Mg2Si [Fm-3m], -1% biaxial strain in the (111) plane by DFT-HSE06 => calculated band gap E<sub>g</sub> 0.5 eV [measured: unstrained Mg2Si (Fm-3m): band gap 0.77 eV (extrapolated to 0 K)]